Computed values

| Formula | Space group | System | Theory | Remark | Result | experiment |
|---|---|---|---|---|---|---|
| Ag1 Cu1 Si1 Te4 Zn1 | I-4 | - | PET-OMat-S (machine-learned potential) | - | lowest optical phonon frequency at Γ (imaginary shown as negative) 42.02 cm^-1 | - |
| ordered Sc$_{0.25}$Ga$_{0.25}$Al$_{0.5}$N | Pmm2 | biaxially strained by +1.5% in the (001) plane | PET-OMat-S (machine-learned potential) | - | mean atomic volume 12.0 Å^3/atom | - |
| Cu2 Ga1 Rh1 | P4/mmm | - | HSE | doubtful: differences from other cells or methods may come from unequal k-meshes, smearings or other settings; without LO-TO splitting | highest-frequency Γ mode without LO–TO splitting 238 cm^-1 | - |
| F4 Si1 | I-43m | - | HSE06+D3 | - | calculated minimum vertical band gap 10.85 eV | - |
| stannite Cu$_{2}$ZnSiTe$_{4}$ | - | - | B3PW91 | - | mean atomic volume 27.0 Å^3/atom | - |
| Se3 Ta1 Te1 W1 | P3m1 | (0001) in-plane biaxial strain of +3%, no out-of-plane cell relaxation | rVV10 | - | N(E) within ~0.2 eV of E$_{F}$ 0.516 states/eV per atom; E$_{strained}$ − E$_{unstrained}$ 22.17 meV atom⁻¹; average in-plane stress (tensile positive) 4.849 GPa | - |
| RbKAuAs | P21/m | - | optB86b-vdW | - | ΔH$_{f}$ -0.52 eV per atom | - |
| infinite-layer SrCuO$_{2}$ | P4/mmm | biaxially strained by +1.6% in the (001) plane | GGA-PBEsol | without LO-TO splitting | highest-frequency Γ mode without LO–TO splitting 461 cm^-1 | unstrained SrCuO2 (Cmcm): highest zone-centre phonon = 580 cm⁻¹ (single crystal, polarized far-infrared reflectivity fit) |
| Ca2AuAs | Fm-3m | - | r²SCAN | - | ΔH$_{f}$ -1.10 eV per atom | - |
| Cu3 Ti1 | P4/mmm | - | BEEF-vdW | - | calculated band gap 0.00 eV | - |
| In1 La1 Pd1 Sr1 | F-43m | - | GGA-PBEsol | - | Debye characteristic temperature from elastic data 105.2 K | - |
| Cl6 K1 V1 | R-3 | - | r²SCAN | doubtful | m$_{e}$* 3.50 mₑ | - |
| Bi1 Sb1 Te6 Y2 | Pm | - | HSE | - | calculated minimum vertical band gap 1.005 eV | - |
| zabuyelite (Li2CO3) | C2/c | - | WC | - | calculated minimum vertical band gap 5.249 eV | optical gap = 7.5 eV (roughly, between 7.1 and 7.6 eV by the onset's assumed shape, at 295 K, by reflection electron energy loss spectroscopy) |
| Cu1 Ni2 Ru1 | P-6m2 | - | PET-OMat-S (machine-learned potential) | - | Hill shear modulus 78.88 GPa; Hill-averaged Young's modulus 208.3 GPa; c$_{11}$ 308.0 GPa; c$_{12}$ 143.6 GPa; c$_{13}$ 130.8 GPa; c$_{33}$ 311.8 GPa | - |
| Ag4 Sb2 Sr1 | R-3m | - | MACE-MPA-0 (machine-learned potential) | - | lowest optical phonon frequency at Γ (imaginary shown as negative) 40.05 cm^-1 | - |
| Ge1 O1 | Pmn2$_{1}$ | - | HSE | - | calculated minimum vertical band gap 2.498 eV | - |
| Al2 Ba1 S4 | I422 | - | revTPSS | - | mean atomic volume 25.5 Å^3/atom | - |
| Cd4Te3S | P-43m | - | GGA-PBEsol | - | mean atomic volume 31.6 Å^3/atom | - |
| B2 CoZr | - | - | HSE | not the ground state; without LO-TO splitting | highest-frequency Γ mode without LO–TO splitting 197 cm^-1 | - |
| ordered Ba$_{2}$Mg$_{0.5}$Cd$_{0.5}$ | P4/mmm | - | GGA-PBEsol | - | c$_{33}$ 20.01 GPa; c$_{44}$ 11.51 GPa; polycrystalline Poisson's ratio ν (Hill average) 0.217; longitudinal wave velocity of the polycrystalline aggregate 2.545 km/s; polycrystalline transverse sound velocity 1.530 km/s; Debye characteristic temperature from elastic data 141.7 K | - |
| ordered In$_{0.375}$Ga$_{0.625}$P | P3m1 | - | r2SCAN+D3(BJ) | - | m$_{e}$* 0.19 mₑ | - |
| Cu1 Lu1 Si1 | P6$_{3}$mc | - | LDA (VWN) | - | calculated band gap 0.00 eV | - |
| ordered FrRb$_{0.5}$K$_{1.5}$H$_{3}$ | Cm | - | PET-MAD-S 1.6 (machine-learned potential) | - | ΔH$_{f}$ -0.20 eV per atom | - |
| Rb2Li2MgZnSe4 | C222 | - | optB86b-vdW | - | m$_{e}$* 0.22 mₑ | - |
| C2 Cr1 Ti1 | R3m | - | r²SCAN | - | ΔH$_{f}$ -0.43 eV per atom | - |
| anduoite (RuAs$_{2}$) | - | - | GGA-PBEsol | - | lowest optical phonon frequency at Γ (imaginary shown as negative) 128.8 cm^-1; lattice thermal conductivity (κ$_{xx}$ + κ$_{yy}$ + κ$_{zz}$)/3 at room temperature 35.72 W m-1 K-1; orientation-averaged phonon thermal conductivity at room temperature for isotopically pure material 38.08 W m-1 K-1 | thermal conductivity = 16 W/(m K) (polycrystal, 295 K, laser flash) |
| KScHf2O6 | Imm2 | - | r²SCAN | - | m$_{e}$* 1.62 mₑ | - |
| Al1 N5 Sc2 Y2 | R3m | +2% [1-100] uniaxial strain | r²SCAN | - | E$_{strained}$ − E$_{unstrained}$ 3.950 meV atom⁻¹; uniaxial normal stress (compression negative) 5.125 GPa | - |
| F6 Pb1 Sr1 | Fm-3m | using the SrThF$_{6}$ cell parameters | GGA-PBEsol | - | static relative permittivity 6.2 | - |
| Cu1 Ir1 Pd1 Ti1 | F-43m | - | optB86b-vdW | - | N(E) within ~0.2 eV of E$_{F}$ 0.332 states/eV per atom; mean Fermi velocity ⟨v$_{F}$⟩ 3.866 10⁵ m/s | - |
| Au2 Cd1 Ge1 Te4 | I-4 | - | GGA-PBEsol | - | calculated band gap 0.00 eV | - |